Computed values

1. Pb4Se3Te (C2/m), +0.75% biaxial strain in the (100) plane: GFN1-xTB (tight binding) energy relative to the unstrained cell 0.790 meV/atom, mean in-plane stress, positive in tension 0.621 GPa
2. CoNiAl2 (P2/m): MEAM (force field) shear modulus (Hill average) 86.63 GPa, Young's modulus (Hill average) 220.1 GPa, Poisson's ratio (Hill average) 0.271, longitudinal speed of sound in a polycrystal 6.771 km/s, transverse speed of sound in a polycrystal 3.798 km/s, elastic Debye temperature 551.8 K
3. CsCl-type RuAl: BLYP bulk modulus 176 GPa; vs experiment: bulk modulus = 208 GPa (polycrystal, experimental column of Table 8)
4. orthorhombic tridymite (SiO<sub>2</sub>) (C222<sub>1</sub>), +3% [010] uniaxial strain: GGA-PBE calculated band gap 5.57 eV; vs experiment: unstrained SiO2 (phase not stated): band gap = 9.0 eV (300 K)
5. CdZnSe<sub>2</sub> (cadmium zinc selenide) (P-4m2), biaxial ε<sub>∥</sub> = +2%, (001) plane: HSE06@PBE calculated smallest direct gap 1.649 eV; vs experiment: unstrained CdZnSe2 (alloy, F-43m): band gap = 2.1 eV (experimental value quoted from Adachi's 2009 compilation)
6. CaSc2Si2 (P4mm): HSE calculated band gap 0.70 eV
7. TaNbVN<sub>3</sub> (tantalum niobium vanadium nitride) (P3m1): GGA-PBEsol density of states within about 0.2 eV of the Fermi level 0.124 states/eV per atom
8. MgLu<sub>2</sub>O<sub>4</sub> (magnesium lutetium oxide) (I4/mmm), pressurized to 3 GPa: DFT-LDA lowest optical phonon at the zone centre (negative if imaginary) -143.9 cm⁻¹
9. Co<sub>4</sub>HfZrSi<sub>4</sub> (cobalt hafnium zirconium silicide) (C2/m), biaxial ε<sub>∥</sub> = -0.75%, (100) plane: GGA-PBEsol density of states within about 0.2 eV of the Fermi level 0.502 states/eV per atom
10. rhombohedral perovskite LaAlO<sub>3</sub>, biaxial ε<sub>∥</sub> = +1%, (11-20) plane: DFT-LDA electron effective mass 0.56 electron masses
11. AgCuS (silver copper sulfide) (Cmcm): GGA-PBEsol (remark: doubtful: it relaxed to a cell whose proportions differ from the given one's by over 8%) calculated smallest direct gap 0.933 eV; vs experiment: AgCuS (room-temperature orthorhombic (beta), Cmc21): band gap = 0.9 eV (optical diffuse reflectance)
12. rock-salt SnSe (Fm-3m): rev-vdW-DF2 (remark: doubtful) volume 27.3 Å³ per atom; vs experiment: volume = 27.27 Å³/atom (diffraction)
13. Hf<sub>2</sub>ZrSnO<sub>8</sub> (hafnium zirconium tin oxide) (Pm): GGA-PBEsol density 8.346 g/cm³, mean distance to the nearest neighbour 2.049 Å, lattice constant a 5.417 Å, lattice constant b 3.449 Å, lattice constant c 7.589 Å, β of the conventional cell 102.8 °
14. Ga<sub>2</sub>B<sub>2</sub>N<sub>3</sub>As (Pmm2): rVV10 longest distance from B to its first shell of neighbours 1.699 Å
15. HfZr2TiS8 (Pmm2): GGA-PBEsol formation energy -1.25 eV per atom
16. Ti<sub>2</sub>CO<sub>6</sub> (C222): MACE-MPA-0 (machine-learned potential) (remark: without LO-TO splitting) highest zone-center phonon 991 cm⁻¹
17. gamma-CuTi-type ZrAg, (100) plane strained biaxially by -1.5%, remaining dimensions unchanged: PET-OMAD-S (machine-learned potential) (remark: without LO-TO splitting) highest zone-center phonon 221 cm⁻¹
18. intermetallic CoAuAl<sub>6</sub> (P-6m2): EAM (force field) lowest optical phonon at the zone centre (negative if imaginary) 14.98 cm⁻¹
19. CsAuAgCl3 (Ama2): HSE calculated band gap 3.34 eV
20. Cu3Au-type La<sub>3</sub>In, biaxial ε<sub>∥</sub> = -1%, (110) plane: GGA-PBE density of states within about 0.2 eV of the Fermi level 1.441 states/eV per atom, energy relative to the unstrained cell 1.342 meV/atom, mean in-plane stress, positive in tension -0.727 GPa
21. 4H-SiC, biaxial ε<sub>∥</sub> = -3.6%, (0001) plane: r²SCAN hole mass (harmonic mean over directions) 0.698 m_e; vs experiment: unstrained SiC (4H, P63mc): hole mass = 1 m_e (300 K)
22. SbFeO<sub>3</sub> (R3m): GGA-PBE hole mass (harmonic mean over directions) 1.632 m_e, largest spin moment on one atom 3.736 μB
23. Mg<sub>4</sub>HfSnO<sub>8</sub> (magnesium hafnium tin oxide) (C2/m): r²SCAN volume 11.6 Å³ per atom
24. Sr<sub>2</sub>NbTiO<sub>6</sub> (strontium niobium titanium oxide) (P4/mmm): GGA-PBE density of states within about 0.2 eV of the Fermi level 0.205 states/eV per atom